Rb2HfCl4Br2 in I4/m was studied in LDA (VWN), where its computed Eg (direct) equals 3.553 eV. In2BP3 in I-4m2 (+3% uniaxial strain along [001]) was studied in r²SCAN, where its computed Eg (direct) equals 0.578 eV. When MgZnO2 (alloy, P63mc) is measured, the band gap is 4.5 eV (film). Within PBEsol, MgZnO2 in R-3m is found to have a computed Eg (direct) of 2.905 eV. Within HSE06, RbNaAu4P2 in I-4 is found to have a computed Eg (direct) of 0.898 eV. Within HISS+SOC, AuZnGaSe3 in Cm is found to have a computed Eg (direct) of 0.768 eV. B4PAs2Sb in R3m was studied in r2SCANh, where its computed Eg (direct) equals 2.444 eV. In experiments on Al0.6Ga0.4N (alloy, wurtzite, P63mc), the band gap is 4.72 eV (film, 295 K, optical transmission). Within M06-SX, Ga2Al3N5 in Imm2 (at 20 GPa) is found to have a computed Eg (direct) of 5.011 eV. ScGaAl2N4 in Pmm2 (+2% biaxial strain in the (001) plane) was studied in PBEsol, where its computed Eg (direct) equals 2.700 eV. Within PBEsol, NaLi3B2F10 in C2/m (+1% biaxial strain in the (001) plane) is found to have a computed Eg (direct) of 7.356 eV. Hf2SnS3Se3 in P3m1 (+1.5% biaxial strain in the (0001) plane) was studied in HSE06+D3(BJ), where its computed Eg (direct) equals 2.097 eV, its strain energy equals 4.899 meV per atom and its average in-plane stress (σxx + σyy)/2 (tensile > 0) equals 2.372 GPa. Within B3LYP, magnesium chromate (MgCrO4) in I41/amd is found to have a computed Eg (direct) of 3.517 eV. AuTaO3 in R-3c was studied in r2SCAN+rVV10, where its computed Eg (direct) equals 1.522 eV. Mg2CdZn2Se5 in R3m was studied in GW (G₀W₀@r2SCAN), where its computed Eg (direct) equals 2.421 eV. KInO2 in P63/mmc (+2% biaxial strain in the (11-20) plane) was studied in DSH, where its computed Eg (direct) equals 5.044 eV. In the lab, unstrained Li3TaO4 (alloy, Fm-3m) shows a smallest direct gap of 4.95 eV (diffuse reflectance). lithium orthotantalate (Li3TaO4) in C2/m (+1% biaxial strain in the (001) plane) was studied in PBEsol, where its computed Eg (direct) equals 2.806 eV. MgZnTe2 in P-4m2 (+1.5% biaxial strain in the (100) plane) was studied in HSE06, where its computed Eg (direct) equals 2.318 eV. Sr2GeI6 in R-3m was studied in LDA, where its computed Eg (direct) equals 1.890 eV. Within HSE06+D3(BJ), hafnium triselenide (HfSe3) in P21/m (+0.75% shear strain between [100] and [010]) is found to have a computed Eg (direct) of 1.017 eV, a strain energy of 0.136 meV per atom and a shear stress τ of 0.267 GPa. Within PBEsol, LuMgNO in P4/mmm (+1% biaxial strain in the (110) plane) is found to have a computed Eg (direct) of 0.732 eV. CaGaGeH in P3m1 was studied in TASK, where its computed Eg (direct) equals 1.921 eV. Within HSE06, BaAu2P4 in Fddd (+2% biaxial strain in the (010) plane, other dimensions held) is found to have a computed Eg (direct) of 1.065 eV, a strain energy of 5.498 meV per atom and an average in-plane stress (σxx + σyy)/2 (tensile > 0) of 1.798 GPa. LiZrPdIn in F-43m was studied in HSE06, where its computed Eg (direct) equals 1.433 eV. Within DSH, Cd3PBrI2 in Pm (on the lattice of Cd3PClI2) is found to have a computed Eg (direct) of 2.865 eV. When CuInS2 (I-42d) is measured, the band gap is 1.53 eV (chalcopyrite, 300 K). Within HSE06, chalcopyrite CuInS2 in I-42d is found to have a computed Eg (direct) of 1.196 eV.